With MS2, we obtain for LiNiAl2 in Fm-3m (at 8 GPa) a computed band gap E_g of 0.00 eV.

Calculations on rhombohedral Al2LuLaO6 in R32 with PBEsol yield an a of 5.285 Å, a lattice constant c of 12.80 Å, a mass per unit volume of 7.463 g cm⁻³ and an avg. NN distance r_NN of 1.971 Å.

With GLLB-SC, we obtain for orthorhombic Ba2OI2 in Cmmm (uniaxial [010] strain of -1%) a computed E_g (direct) of 5.026 eV.

With PBE, we obtain for hexagonal NiTm2Si3 in P6/mmm an atomic volume of 17.9 Å3/atom.

With PBEsol, we obtain for monoclinic CuNiSe2S2 in P2/m (uniaxial [001] strain of +1.5%) an atomic volume of 16.8 Å3/atom.

Calculations on monoclinic SnNbZr2Te8 in P2/m with MACE-MPA-0 (machine-learned potential) (remark: doubtful: it relaxed to a cell whose proportions differ from the given one's by over 8%) yield a lowest optical-branch frequency at the BZ center (negative for an imaginary mode) of -32.06 cm^-1.

Calculations on PbZnNCl in P3m1 (+1.5% biaxial strain in the (0001) plane) with HSE06@PBE yield a computed band gap E_g of 2.01 eV.

With HSE06@PBE, we obtain for orthorhombic Ca3SiSe in Imma (biaxial ε_∥ = -2%, (001) plane) a computed E_g (direct) of 0.908 eV.

Calculations on orthorhombic barium chloride in Pnma (biaxial ε_∥ = -1.2%, (001) plane) with HSE06@PBE yield a computed E_g (direct) of 6.228 eV.

Calculations on tetragonal Hf2SeSF4 in P4/mmm with HSE06@PBE yield a computed band gap E_g of 2.21 eV.

With PBEsol, we obtain for orthorhombic KCO2 in Pbam (applied [010]–[001] shear of +1.5%) (remark: doubtful) a harmonic mean of the directional hole effective masses of 2.952 mₑ.

With PBEsol, we obtain for NaNbO3 in Pm-3m a Poisson's ratio (Voigt–Reuss–Hill average) of 0.265, a longitudinal sound velocity v_l (polycrystalline) of 8.734 km s⁻¹, a polycrystalline shear wave velocity of 4.941 km s⁻¹ and a Debye temperature (elastic) of 709.6 K.

With PBE, we obtain for L12 Al3Lu in Pm-3m (in the unit cell of LuGa3) (remark: doubtful) a density of states within about 0.2 eV of the Fermi energy of 0.353 states/eV per atom.

With PBEsol, we obtain for trigonal HfSi3O8 in P3m1 an atomic volume of 19.8 Å3/atom.

With MACE-MPA-0 (machine-learned potential), we obtain for hexagonal GeSi2C3 in P63mc (biaxial ε_∥ = -1.6%, (11-20) plane) an energy relative to the unstrained structure of 8.216 meV/atom and a mean in-plane normal stress in the tension-positive convention of -7.518 GPa.

Calculations on orthorhombic IrHfSi2 in Pmn21 with PET-MAD-S 1.6 (machine-learned potential) yield an atomic volume of 15.1 Å3/atom.

Calculations on orthorhombic dicobalt germanide in Pnma (biaxial ε_∥ = -2%, (010) plane) with PBE yield a density of states within about 0.4 eV of the Fermi energy of 0.986 states/eV per atom, a near-E_F spin polarization of -18.06 % and a maximum spin magnetic moment on a single atom of 0.605 Bohr magnetons.

With SCAN, we obtain for GeSi5N8 in Pm (-0.8% biaxial strain in the (001) plane) a computed E_g (direct) of 4.640 eV.

With PBE, we obtain for trigonal Zn3MgO4 in P3m1 (biaxial ε_∥ = +3%, (0001) plane) a lattice strain Δd/d_0 of the (0001) planes of -3.155 %.

With r2SCAN, we obtain for YSc2InN4 in P2/m a computed band gap E_g of 1.21 eV.

Calculations on SrCaHfTiO6 in F-43m with PBE yield an atomic volume of 13.0 Å3/atom.

Calculations on La2PbS4 in I-42d (+1.5% uniaxial strain along [110]) with PBE yield an average lateral strain of -0.526 %.

Calculations on gallium arsenide (uniaxial [001] strain of -2%) with MACE-MPA-0 (machine-learned potential) yield a lowest optical-branch frequency at the BZ center (negative for an imaginary mode) of 247.8 cm^-1.

With PBEsol, we obtain for tetragonal Ti2SrEuO6 in P4/mmm a ΔE_f of -3.30 eV per atom.

Calculations on trigonal barium disilicide (applied [11-20]–[0001] shear of +3%) with WC yield a computed band gap E_g of 0.00 eV. Experimentally, unstrained BaSi2 (orthorhombic) has a band gap of 1.3 eV (polycrystal, resistivity vs temperature).

With BLYP+D3(BJ)-ATM, we obtain for monoclinic ScLa3O6 in Cm a ΔE_f of -3.68 eV per atom.

With PBE, we obtain for cubic MoZnSr2O6 in Fm-3m (uniaxial [001] strain of +2%) an atomic volume of 13.0 Å3/atom. In the lab, unstrained MoZnSr2O6 (I4/m) shows a volume of 12.46 Å³/atom (diffraction).

With PBEsol, we obtain for rhombohedral GaInO3 in R32 an atomic volume of 11.1 Å3/atom. In experiments on GaInO3 (P63/mmc), the volume is 11.42 Å³/atom (diffraction).

With PBE+U, we obtain for monoclinic TaFe3Li2O8 in C2/m an a of 10.46 Å, a b-axis length of 6.019 Å, a lattice constant c of 6.098 Å and an angle between the a and c axes of the conventional cell of 124.9 °.

Calculations on rhombohedral MgSO in R3m (biaxial ε_∥ = +0.8%, (0001) plane) with PBEsol yield an energy relative to the unstrained structure of 0.731 meV/atom and a mean in-plane normal stress in the tension-positive convention of 1.173 GPa.

With PBE+D3(BJ), we obtain for MgZnO2 in R-3m a computed E_g (direct) of 2.995 eV. Experiment gives MgZnO2 (alloy, P63mc) a band gap of 4.5 eV (film).

With PBEsol, we obtain for trigonal V4SSeTe6 in P3m1 (remark: doubtful: it includes the strain energy of another functional's geometry) a ΔE_f of -0.39 eV per atom.